compound & space group & case & functional & atomic volume [A^3/atom] & lab value \\
\hline
LaPd3P2 & C2/m & - & r2SCAN meta-GGA & 17 & - \\
ZrPtCu4 & F-43m & - & r2SCAN+rVV10 & 13 & - \\
K17Be4As8 & #166 & treated as non-magnetic & HSE06+D3 & 31 & - \\
scandium vanadate & #63 & - & r2SCAN+U & 13 & ScVO4 (I41/amd): volume = 11.79 Å³/atom (296 K, diffraction) \\
Zn3AuGaS5 & #1 & - & r2SCAN meta-GGA & 20 & - \\
Fe2Zn & #164 & - & r2SCAN meta-GGA & 12 & - \\
Cu2ZnSiSe2S2 & C2 & - & r2SCAN meta-GGA & 19 & - \\
Ti2CuGa & #123 & - & r2SCAN meta-GGA & 15 & - \\
Mg2Si2SbP3 & #5 & - & HSE06 hybrid DFT & 23 & - \\
LuMn2Si2 & #139 & - & r2SCAN meta-GGA & 15 & - \\
Hf2ZnAl5 & #55 & - & r2SCAN meta-GGA & 17 & - \\
B2 ScAu & - & - & r2SCAN meta-GGA & 19 & volume = 19.14 Å³/atom (diffraction) \\
Dy3Au3Bi4 & #220 & - & r2SCAN meta-GGA & 26 & - \\
MnRu4Ga3 & I4/mmm & - & r2SCAN meta-GGA & 13 & - \\
Ba2SnS4 & #14 & - & r2SCAN+rVV10 & 29 & Ba2SnS4 (Pna21): volume = 29.54 Å³/atom (diffraction) \\
Pb15MnS48 & #1 & - & r2SCAN+rVV10 & 26 & - \\
Ce4OsIr & #15 & - & r2SCAN+rVV10 & 25 & - \\
hexagonal perovskite Ba3CeRu2O9 & - & - & r2SCAN meta-GGA & 15 & volume = 14.67 Å³/atom (diffraction) \\
Ca2Zn5Si & #38 & - & r2SCAN meta-GGA & 20 & - \\
PbSnTe2 & #166 & - & r2SCAN+rVV10 & 33 & - \\
HfCu2 & I4/mmm & - & r2SCAN meta-GGA & 15 & - \\
TbFe4B & #191 & - & r2SCAN meta-GGA & 13 & - \\
NaTaO3 & Cmcm & - & r2SCAN+rVV10 & 12 & NaTaO3 (Pnma): volume = 12.54 Å³/atom (diffraction) \\
Rb2Pt2Ge & R-3m & - & optB86b-vdW & 35 & - \\